DFT results

HSE06 gives orthorhombic Au2Cu3Pd3 [Cmmm, #65] a calculated VBM–CBM gap of 0.00 eV.
As measured, unstrained SiO2 (amorphous, fused silica) has a band gap of 9.0 eV (298 K). HSE06 predicts that monoclinic silicon(IV) oxide [P21/c, #14] ((100) biaxial strain, ε = -2.25%) has a calculated VBM–CBM gap of 7.44 eV.
HSE06 gives orthorhombic GaCo6Fe5 [Immm, #71] a calculated VBM–CBM gap of 0.00 eV.
HSE06 gives Mg2CdHg2Te5 [C2221] a calculated VBM–CBM gap of 1.38 eV.
non-SCC DFTB+LJ (tight binding) predicts that C8H12 [C2/c] (at 4 GPa) has a calculated VBM–CBM gap of 10.46 eV.
PBEsol predicts that Mo4AlGeC2 [P-6m2] (+2.4% biaxial strain in the (10-10) plane) has a calculated VBM–CBM gap of 0.00 eV.
PBEsol predicts that tetragonal Ga4Co2Fe [I4/mmm, #139] ((001) biaxial strain, ε = -2.4%) has a calculated VBM–CBM gap of 0.00 eV.
HSE06 predicts that trigonal Sn4NbS8Se2 [P3m1, #156] has a calculated VBM–CBM gap of 0.00 eV.
r2SCAN+D3(BJ) predicts that C24H16S2 [P21/c] (at 1.5 GPa) has a calculated VBM–CBM gap of 1.73 eV.
HSE06+D3 gives GeBr4 [I-42m] (at 6 GPa) a calculated VBM–CBM gap of 3.49 eV.
GW (G0W0 from HSE06) gives rhombohedral BiBa2SbO6 a calculated VBM–CBM gap of 3.37 eV.
PBEsol+SOC gives ZrPt6Cu [P4/mmm] (at 16 GPa) a calculated VBM–CBM gap of 0.00 eV.
BEEF-vdW gives Pb6CdSnSe8 [P2/m] (-1.5% uniaxial strain along [100]) a calculated VBM–CBM gap of 0.33 eV.
HSE06 gives In4AlN4As [R3m] (-2.4% uniaxial strain along [0001]) a calculated VBM–CBM gap of 0.00 eV.
PBEsol gives trigonal GaCo3Fe2 [P-3m1, #164] ((0001) biaxial strain, ε = +3%) a calculated VBM–CBM gap of 0.00 eV.
Experiment gives SrTaNO2 (tetragonal perovskite, I4/mcm) a band gap of 2.1 eV (powder, diffuse reflectance). HISS+SOC gives SrTaNO2 [P4mm] a calculated VBM–CBM gap of 3.25 eV.
HSE06 gives monoclinic Pb4H8N2S2 [C2/c, #15] a calculated VBM–CBM gap of 2.51 eV.
PBEsol predicts that tetragonal PbFeBa2F6 [P4/mmm, #123] (using the Ba2FePbO6 cell parameters) has a calculated VBM–CBM gap of 0.00 eV.
HSE06 predicts that AgLa2O3H [Immm] has a calculated VBM–CBM gap of 0.00 eV.
PBEsol gives orthorhombic Ni2Pd3RuSi3 [Amm2, #38] a calculated VBM–CBM gap of 0.00 eV.
r2SCAN gives Nb6MoNi5 [Immm] a calculated VBM–CBM gap of 0.00 eV.
r2SCAN0 predicts that monoclinic C4Te6 [P21/c, #14] (at 2 GPa) (remark: doubtful) has a calculated VBM–CBM gap of 1.40 eV.
PBEsol predicts that monoclinic TaAg2LiSe4 [C2, #5] has a calculated VBM–CBM gap of 0.00 eV.
r2SCAN+D3(BJ) gives Hf3S2Se2Te2 [P3m1] (+1.8% shear strain between [1-100] and [0001]) a calculated VBM–CBM gap of 0.00 eV.